Task: estimate the PET-OMat-S (machine-learned potential) result for tetragonal CoGaMn2N [P4/mmm, No. 123].
Answer: volume 10.8 Å3/atom

Task: estimate the GGA-PBE result for the (11-20) surface of GeSiC [P3m1] (9.9 Å film).
Answer: E_vac − E_F 4.21 eV

Q: What does LDA give for monoclinic Pb4S2SeTe [Cm, No. 8] (remark: doubtful: it includes the strain energy of another functional's geometry)?
A: The heat of formation is -0.47 eV atom⁻¹.

Task: estimate the r²SCAN result for hexagonal PtSbSr [P-6m2, No. 187].
Answer: volume 27.0 Å3/atom

Task: estimate the r²SCAN result for the (11-20) facet of rhombohedral LaNaOSe [R3m, No. 160] (film thickness 12.0 Å).
Answer: IP 4.25 eV

Q: What does PBE0@PBE give for a sheet of W2Mo2S7Se [Pm] (1 layer)?
A: The calculated E_gap is 3.04 eV.

Task: estimate the SevenNet-l3i5 (machine-learned potential) result for gallium on the aluminum site in CaF2-type Al2Pt (1 out of 16).
Answer: substitutional energy 0.42 eV

Q: What does r2SCAN+SOC give for a neutral Mo-on-W antisite (site 1 of 2) in TaW2MoN4 [P3m1] (32-atom cell)?
A: The D(E) averaged from about 0.4 eV below to about 0.4 eV above E_F is 0.337 states/eV per atom.

Task: estimate the GGA-PBE result for magnesium on the iron site in monoclinic F2Fe2O8STe [C2, No. 5] (1 out of 4) (remark: doubtful: it includes the strain energy of another functional's geometry).
Answer: substitutional energy -2.01 eV

Q: What does GGA-PBE give for orthorhombic Ge2Si5 [Imma, No. 74]?
A: The calculated maximum gap around the Fermi energy is 0.319 eV and the calculated HOMO-LUMO gap is 0.319 eV.

Task: estimate the r²SCAN result for the (001) facet of rutile HfO2 [P42/mnm, No. 136] (film thickness 14.6 Å).
Answer: CBM depth below vacuum 1.63 eV
As measured, HfO2 (phase not stated) has an electron affinity of 2.5 eV.

Task: estimate the PET-MAD-S 1.6+D3(BJ) (machine-learned potential) result for a sheet of 3R-MoS2 [R3m] (1 layer).
Answer: cleavage energy 0.47 J/m^2

Q: What does r2SCAN+rVV10 give for the (110) facet of Cu (film thickness 6.3 Å)?
A: The E_vac − E_F is 4.42 eV.
Measurements on the (110) surface of Cu (Fm-3m) find a work function of 4.48 eV (single crystal, (110) face, photoelectric yield).

Task: estimate the GGA-PBE result for the (001) facet of cubic ReSTe [F-43m, No. 216] (film thickness 15.1 Å).
Answer: E_vac − E_F 4.69 eV

Q: What does GGA-PBEsol give for trigonal CdMgO3Zn [P3m1, No. 156] (remark: without LO-TO splitting)?
A: The ω_max(Γ) is 589 cm⁻¹.

Task: estimate the LDA result for a sheet of Bi2Sb2SeTeS4 (remark: doubtful: it includes the strain energy of another functional's geometry).
Answer: ΔE_mix vs. isostructural 2D Bi2Sb2SeTe5 and 2D Bi2Sb2SeS5 -3.961 meV/atom

Task: estimate the GGA-PBE result for tellurium on the selenium site in a sheet of ordered InSe0.5S0.5 (1 out of 9).
Answer: calculated maximum gap around the Fermi energy 1.519 eV and calculated HOMO-LUMO gap 1.519 eV

Task: estimate the MACE-MPA-0 (machine-learned potential) result for cubic O6SnSr2Ti [Fm-3m, No. 225].
Answer: volume 13.0 Å3/atom

Q: What does GGA-PBE give for AlAgCu2 [P2/m]?
A: The a is 4.579 Å, the lattice parameter b is 2.829 Å, the lattice parameter c is 4.619 Å and the cell angle beta (conventional cell) is 107.5 degrees.

Task: estimate the PBE+U result for cubic BaO6SrTiZr [F-43m, No. 216].
Answer: bulk modulus B_0 158 GPa

Q: What does GGA-PBEsol give for a (111) thin film of Ac3La (slab thickness of about 9 Å)?
A: The calculated E_gap is 0.00 eV.

Task: estimate the PBE+D3(BJ) result for the (0001) facet of t-Te (film thickness 17.9 Å) (remark: doubtful: the gap is so narrow that the bands may be crossed or inverted).
Answer: calculated minimum direct energy gap 0.468 eV
Experiment gives bulk Te (P3221) a band gap of 0.33 eV.

Task: estimate the r²SCAN result for the (010) surface of In2GaN2As [Imm2] (7.5 Å film) (remark: doubtful: it includes the strain energy of another functional's geometry).
Answer: surface formation energy 0.94 J/m^2

Q: What does r2SCAN+rVV10+SOC give for orthorhombic Al2GaPtRu2 [Cmmm, No. 65]?
A: The DOS at the Fermi level is 0.203 states/eV per atom.